First-principles data

| formula | symmetry | system | experimental value | theory | remark | result |
|---|---|---|---|---|---|---|
| TiSnSe4 | - | sheet, +3.2% biaxial strain in its plane | - | GGA-PBEsol | - | energy relative to the unstrained cell 16.80 meV/atom; mean in-plane stress, positive in tension 2.149 N/m |
| ordered K0.8Na0.2Cl | I4/m | at 2 GPa | - | GGA-PBE | - | volume 27.7 Å³/atom |
| InAgO | Cmme | - | - | GGA-PBE | - | density 6.398 g/cm³; mean distance to the nearest neighbour 2.163 Å; lattice constant a 6.375 Å; lattice constant b 8.434 Å; lattice constant c 4.609 Å; mean distance from the Ag site to its 2 nearest neighbours 2.087 Å |
| CuAu-I Ga0.5Al0.5As | - | -1.5% biaxial strain in the (001) plane | - | LDA | - | mean electron mass 0.15 m_e |
| Mg2ScSbO2 | I4/mmm | at 4 GPa | - | PW91 | - | density of states within about 0.2 eV of the Fermi level 0.024 states/eV per atom |
| Fe2Co3Ni | Cm | - | - | SevenNet-0 (machine-learned potential) | - | energy of formation -0.01 eV/atom |
| Si4GeSn3 | Cm | - | - | GGA-PBE | doubtful: it includes the strain energy of another functional's geometry | energy of formation 0.19 eV/atom |
| PtO2 (platinic oxide) | - | 2D form, +1.6% biaxial strain in its plane | - | rSCAN | - | electron affinity 5.51 eV |
| CoPt2Ni | Cmmm | - | - | GGA-PBEsol | - | longest distance from Pt to its first shell of neighbours 2.673 Å |
| CaHgAs | P63/mmc | - | - | GGA-PBEsol | - | calculated band gap 0.00 eV |
| ZrNCl (zirconium chloronitride) | - | 2D form, +1.5% uniaxial strain in its plane, at right angles to a shortest lattice vector | - | GGA-PBEsol | without LO-TO splitting | top optical phonon 658 cm-1 |
| PtGa4 | Fmmm | - | - | GGA-PBE | - | density of states within about 0.4 eV of the Fermi level 0.414 states/eV per atom; highest zone-centre vibration of the computed cell 250.3 cm⁻¹ |
| InGaAlP3 | Imm2 | +3% biaxial strain in the (001) plane | - | GFN1-xTB (tight binding) | - | volume 23.7 Å³/atom |
| TaCoW2 | F-43m | +3% biaxial strain in the (001) plane | - | r2SCAN+rVV10 | not the ground state | calculated band gap 0.00 eV |
| ordered Ta0.5Nb0.5Al3 | C2/m | at 2 GPa | - | rSCAN | - | density of states within about 0.2 eV of the Fermi level 0.115 states/eV per atom |
| GeNb3C3Sn | Pmm2 | - | - | r²SCAN | - | density 6.252 g/cm³; mean distance to the nearest neighbour 2.151 Å; lattice constant a 3.484 Å; lattice constant b 7.221 Å; lattice constant c 5.342 Å; mean distance from the Nb site to its first shell of neighbours 2.191 Å |
| In5GaP6 | Pm | - | - | LDA | - | mean electron mass 0.06 m_e |
| EuZnSn | Immm | - | - | LDA (VWN) | - | net moment 2.34 μB/atom |
| beta-SnS | Cmcm | - | SnS (α, herzenbergite): band gap 1.1 eV (bulk) | rev-vdW-DF2 | - | calculated band gap 0.33 eV |
| monoclinic disilver carbonate | - | +4.5% biaxial strain in the (100) plane | - | r²SCAN | - | energy relative to the unstrained cell 16.67 meV/atom; mean in-plane stress, positive in tension 4.626 GPa |
| Mn5B2As | I4/mcm | - | - | GGA-PBE | - | net moment 1.13 μB/atom |
| Mo3InTe3 | P63/m | +1.5% biaxial strain in the (0001) plane | - | r²SCAN | - | energy relative to the unstrained cell 1.934 meV/atom; mean in-plane stress, positive in tension 0.760 GPa |
| ordered W0.75Mo0.25O3 | P4/mmm | - | - | GGA-PBEsol | - | lattice constant a 7.608 Å; lattice constant c 3.804 Å; density 6.332 g/cm³; mean distance to the nearest neighbour 1.900 Å |
| InScO3 | P63/mmc | - | - | SevenNet-0 (machine-learned potential) | without LO-TO splitting | top optical phonon 599 cm-1 |
| Cu3N | Pm-3m | -3.6% uniaxial strain along [001] | Cu3N (cubic anti-ReO3, Pm-3m): highest zone-centre phonon 629.1 cm⁻¹ (film, FTIR reflectivity and transmissivity) | AM05 | without LO-TO splitting | top optical phonon 831 cm-1 |
| ordered PbSe0.2Te0.8 | R-3m | -4.5% uniaxial strain along [11-20], other dimensions held | - | LDA | doubtful: the gap is so narrow that the bands may be crossed or inverted | calculated smallest direct gap 0.221 eV |
| BiTeCl (bismuth tellurium chloride) | - | 2D form, +0.8% uniaxial strain along a shortest lattice vector | - | GGA-PBEsol | - | energy relative to the unstrained cell 0.155 meV/atom; uniaxial stress, positive in tension 0.226 N/m |
| trigonal elemental selenium | P3121 | +1% uniaxial strain along [11-20] | unstrained Se (trigonal, P3121): hole mass 1.4 m_e (density-of-states) | PBE+D3(BJ) | doubtful: it relaxed to a cell whose proportions differ from the given one's by over 8% | hole mass (harmonic mean over directions) 0.243 m_e; energy relative to the unstrained cell 0.132 meV/atom; uniaxial stress, positive in tension 0.210 GPa |
| zinc-blende GaAs | F-43m | - | bulk modulus 76.9 GPa (extrapolated to 0 K) | GGA-PBE | - | bulk modulus 61 GPa |
| WC-type tantalum monoarsenide | - | - | - | GGA-PBEsol | - | density of states within about 0.2 eV of the Fermi level 0.144 states/eV per atom; shear modulus (Hill average) 114.5 GPa; Young's modulus (Hill average) 285.5 GPa; elastic constant C11 263.7 GPa; elastic constant C12 108.7 GPa; elastic constant C13 155.6 GPa |
| HfMoP2 | Imm2 | -0.8% uniaxial strain along [001] | - | SCAN | - | density of states within about 0.2 eV of the Fermi level 0.161 states/eV per atom; mean Fermi velocity 3.172 10⁵ m/s |
| galena (lead monosulfide) | - | - | volume 25.86 Å³/atom (120 K, diffraction) | GGA-PBEsol | - | volume 25.8 Å³/atom |